With DFT (PBEsol), we obtain for a Hf dopant on a Zr site in C15 V2Zr (Fd-3m) (site fraction 1/8) a density of states within about 0.4 eV of the Fermi level of 1.799 states/eV per atom. With MACE-MPA-0 (machine-learned potential), we obtain for ordered PtSi0.25Ge0.75 (Pm) a volume of 16.4 Å³/atom. With PET-MAD-S 1.6 (machine-learned potential), we obtain for a neutral vacant Ga site (next to 1 As and 3 Sb) in AlAsGa2Sb2 (Cm) (vs. pure elements, 36 atoms/cell) a formation energy of 2.64 eV. Calculations on a Zn dopant on an In site (site 2 of 2) in ordered InAl0.5Ga0.5O3 (R3) (12.5% Zn substitution) with DFT (PBEsol) yield a lattice constant a of 5.188 Å, a lattice constant c of 13.57 Å, a mean distance from the doped site to its 6 nearest neighbours of 2.135 Å and a change in volume per atom of -0.961 %. Calculations on InTl (R-3m) with PET-OMat-S (machine-learned potential) yield a formation energy of 0.00 eV/atom. With DFT (PBE), we obtain for the (10-10) surface of 4H-SiC (P63mc) (8.1 Å film, hydrogen-capped) an electron affinity of 2.27 eV. Calculations on a sheet of WReSe4 (Cm) (2 layers) with PBE+D3(BJ) yield a mean distance to the nearest neighbour of 2.518 Å, a height between the outermost atoms of 10.08 Å and a mean spacing of the layers of 6.477 Å. Calculations on a neutral vacant Nb site in ordered LiTa0.5Nb0.5O3 (R3) (vs. pure elements, 40 atoms/cell) with SevenNet-l3i5 (machine-learned potential) yield a formation energy of 16.37 eV. With HSE06@PBE, we obtain for yttrium platinum antimonide (F-43m) a calculated widest gap near the Fermi level of 0.754 eV and a calculated gap between filled and empty levels of 0.754 eV. When it is measured, the band gap is 0.16 eV (high-temperature resistivity). With DFT-LDA, we obtain for N substituting for O in cubic perovskite BaMoO3 (Pm-3m) (16.7% N) a density of states within about 0.4 eV of the Fermi level of 0.320 states/eV per atom. Calculations on Cr3V (Fm-3m) with DFT (PBEsol) yield a density of states within about 0.4 eV of the Fermi level of 0.599 states/eV per atom, a Drude plasma energy (mean over directions) of 6.726 eV and a resistivity times mean free path, ρλ (mean over directions) of 6.585 10⁻¹⁶ Ω m². Calculations on CdInAlO4 (R3m) with DFT (PBE) yield a formation energy of -1.85 eV/atom. Calculations on InGa2AlO6 (Cm) with DFT (PBE) yield a volume of 11.6 Å³/atom. Calculations on a Sb dopant on a Cd site (site 2 of 5) in Cd5MgSe5Te (Cm) (site fraction 1/15) with DFT (PBEsol) (remark: doubtful) yield a substitution energy of 2.31 eV. Calculations on a neutral H interstitial defect in zinc monosulfide (P4_2/mnm) (32-atom supercell) with DFT (PBEsol) yield a net spin moment of the cell of 1 μB and a largest spin moment on one atom of 0.203 μB. With revPBE, we obtain for CdCuO6Sn2 (R3) a net magnetic moment of 0.10 μB/atom. With DFT (PBE), we obtain for In substituting for Zn in ZnSiN2 (P3m1) (1 in 9) (remark: doubtful) a net spin moment of the cell of 0.330 μB and a largest spin moment on one atom of 0.012 μB. With DFT (PBEsol), we obtain for BaNiS2(100) surface (P4/nmm) (film thickness 4.4 Å) (remark: doubtful: it includes the strain energy of another functional's geometry) a surface energy of 0.68 J/m2. With DFT (PBE), we obtain for a neutral vacant Mo site in a sheet of moly disulfide (36-atom simulation cell, biaxially strained in-plane by +1.5%) an ionization energy of 5.67 eV. With DFT (PBE), we obtain for γ-elemental iron(001) surface (film thickness 7.0 Å) (remark: not the ground state) a largest spin moment on one atom of 2.690 μB. Calculations on rocksalt rubidium fluoride(001) surface (Fm-3m) (film thickness 14.4 Å) with DFT (PBE) yield an electron affinity of 0.82 eV. With DFT (PBEsol), we obtain for B2 AuMg(110) surface (film thickness 13.8 Å) a surface energy of 0.97 J/m2. Calculations on LiSrAlIn2P4 (P-42m) with DFT (PBE) (remark: doubtful) yield a hole mass (harmonic mean over directions) of 0.957 m_e. With WC, we obtain for Sn substituting for Ga in CuZn2GaS4 (I-42m) (1 in 4) (remark: doubtful) a net spin moment of the cell of 0.000 μB and a largest spin moment on one atom of 0.000 μB.